Calculated properties

[MACE-MPA-0 (machine-learned potential)] Li2Sr2Mg2O5 in P-3m1: formation energy = -2.46 eV/atom
[GW (G₀W₀@PBE)] LuTaO4 in P-4m2, P = 12 GPa (remark: doubtful): calculated band gap = 1.91 eV
[rigid-ion Morse (force field)] Mg2SiO4 in Pbam, at 7.5 GPa: enthalpy relative to the Pnma structure = 66.06 meV/atom
[DFT-PBE] Sc2F3Cl3 in P-6m2 (remark: doubtful: it includes the strain energy of another functional's geometry): formation energy = -2.40 eV/atom
[DFT-PBEsol] GaBAs2 in R3m, +3% biaxial (0001) strain at constant perpendicular cell length (remark: doubtful: the gap is so narrow that the bands may be crossed or inverted): calculated band gap = 0.08 eV
[PBE0@PBE] Li6NbAsO8 in P2, uniaxial [010] strain of +3%, laterally clamped: calculated smallest direct gap = 6.019 eV
[DFT-r2SCAN] zinc-blende ZnSe in F-43m: shear modulus (Hill average) = 30.78 GPa, Young's modulus (Hill average) = 79.87 GPa, elastic constant C11 = 91.06 GPa, elastic constant C12 = 52.96 GPa, elastic constant C44 = 42.46 GPa; vs experimental value: shear modulus 29.1 GPa, Young's modulus 67 GPa (zincblende), C11 81 GPa (cubic, 293 K), C12 50.6 GPa (298 K), C44 39.84 GPa (zinc blende)
[DFT (LDA)] SnMoS4 in P3m1: density of states within about 0.2 eV of the Fermi level = 0.225 states/eV per atom
[DFT-PBEsol] CoNi4Si10 in I4/m, ε_biax = -1% in the (001) plane: volume = 12.7 Å³/atom
[DFT-PBE] Y2GeO5 in C2/c, +2.4% biaxial strain in the (100) plane: calculated band gap = 4.25 eV
[DFT-PBEsol] LiGaO2 in Cmmm: lowest optical phonon at the zone centre (negative if imaginary) = 66.80 cm⁻¹
[MACE-MPA-0 (machine-learned potential)] Fe7Pt8Ni in Cmmm, ε_biax = -1% in the (001) plane: volume = 13.8 Å³/atom
[DFT-PBEsol] SiC in I-4m2 (remark: doubtful): density of states within about 0.2 eV of the Fermi level = 0.224 states/eV per atom
[WC] Sn2Ge2SSe3 in Pm, P = 4.5 GPa: calculated smallest direct gap = 0.370 eV
[DFT-r2SCAN] Tl2BiSbTe4 in C2/m: volume = 34.9 Å³/atom
[DFT-r2SCAN] SrSbP in P4/nmm, ε_biax = +0.8% in the (001) plane: volume = 29.5 Å³/atom
[rev-vdW-DF2] SnGe4S3Te2 in R3m, under uniaxial strain of -1.5% in the [1-100] direction: lattice constant a = 3.988 Å, lattice constant c = 51.79 Å, density = 5.260 g/cm³, mean distance to the nearest neighbour = 2.683 Å, shortest distance from Te to its first shell of neighbours = 2.794 Å, longest distance from Te to its first shell of neighbours = 3.198 Å
[SCAN] CdTe in P6_422, uniaxial [0001] strain of +2%, laterally clamped: calculated smallest direct gap = 0.558 eV; vs experimental value: unstrained CdTe (F-43m): band gap 1.45 eV (bulk)
[MACE-MPA-0 (machine-learned potential)] TaTi3Si3Ge in Pmm2, -2.4% biaxial strain in the (001) plane: energy relative to the unstrained cell = 8.699 meV/atom, mean in-plane stress, positive in tension = -4.094 GPa
[PBEsol+D3(BJ)] rock-salt AgI: calculated band gap = 0.23 eV; vs experimental value: AgI (phase not stated): band gap 2.8 eV (298 K)
[PET-OMAD-S (machine-learned potential)] CsAu4Se3 in P4/mmm: formation energy = -0.06 eV/atom
[PET-MAD-S 1.6 (machine-learned potential)] SnSb2Te4, nanosheet, in-plane strain: +1.5%, biaxial: energy relative to the unstrained cell = 2.525 meV/atom, mean in-plane stress, positive in tension = 1.129 N/m
[MACE-MPA-0 (machine-learned potential)] HfZr2GeS8 in Pmm2 (remark: doubtful: it relaxed to a cell whose proportions differ from the given one's by over 8%): volume = 24.3 Å³/atom
[PET-OMat-S (machine-learned potential)] FeCo2CSn in P4/mmm, ε_biax = +1.5% in the (001) plane: energy relative to the unstrained cell = 5.923 meV/atom, mean in-plane stress, positive in tension = 5.446 GPa